According to DFT (r2SCAN), SnCd₄Se₂Te₃ (R3m, rhombohedral) has a formation energy of -0.47 eV/atom. At the PET-OMAD-S (machine-learned potential) level, CdMg₄S₂Se₃ (R3m, rhombohedral) shows a volume of 25.1 Å³/atom. At the DFT-PBEsol level, MnIrGa (I4mm) (remark: not the ground state) shows a volume of 12.9 Å³/atom. According to optB88-vdW, Rb₂BaMgSb₂ (P-4m2, tetragonal) (remark: doubtful: it includes the strain energy of another functional's geometry) has a formation energy of -0.74 eV/atom. According to N12-SX, KLiMgTe₂ (I-4m2, tetragonal) has a calculated smallest direct gap of 3.290 eV and a hole mass (harmonic mean over directions) of 0.663 m_e. At the hybrid DFT (HSE06) level, Ga₄AlP₄Sb (Imm2, orthorhombic) ((001) biaxial strain, ε = -1%) shows a calculated band gap of 1.27 eV. At the revM06 level, Mg2Zn3Te5 (R3m) shows a calculated band gap of 3.88 eV. According to DFT-PBEsol, iron tetranitride (FeN₄) (P-1, triclinic) ((001) biaxial strain, ε = -2%) has a volume of 7.0 Å³/atom. At the DFT (r2SCAN) level, SrLaAgS₃ (C2/m, monoclinic) shows a mean distance from S to its 2 nearest neighbours of 2.772 Å. At the DFT (LDA) level, CsRbOsO₄ (I-4, tetragonal) shows an electron effective mass of 2.73 m_e. According to PBEsol+DMFT, VCu₃ (Pm-3m, cubic) (fixed VIr₃ cell) has a largest lasting moment of a d shell in the paramagnet of 3.174 μB and a largest instantaneous moment of a d shell of 3.386 μB. According to SevenNet-0 (machine-learned potential), Sr₄As (Pm-3m, cubic) has a lowest optical phonon at the zone centre (negative if imaginary) of 45.84 cm⁻¹. According to DFT (r2SCAN), Ag3SeF (R3) (on the lattice of Ag3SF) (remark: doubtful) has a static dielectric constant of 11.6. According to r2SCAN+rVV10, SnMgSe₂ (P6₃mc, hexagonal) has a formation energy of -0.84 eV/atom. According to hybrid DFT (HSE06), scheelite-type zirconium orthogermanate ((001) biaxial strain, ε = -0.75%) (remark: without LO-TO splitting) has a highest zone-center phonon of 819 cm-1. Experimentally, unstrained ZrGeO4 (I41/a) has a highest zone-centre phonon of 802 cm⁻¹ (powder, Raman spectroscopy). According to rVV10, W₂Sn₂Te₅Se₃ (Pm, monoclinic) has a density of 7.019 g/cm³, a mean distance to the nearest neighbour of 2.712 Å, a lattice constant a of 6.328 Å, a lattice constant b of 3.686 Å, a lattice constant c of 15.04 Å and a β of the conventional cell of 93.16 °.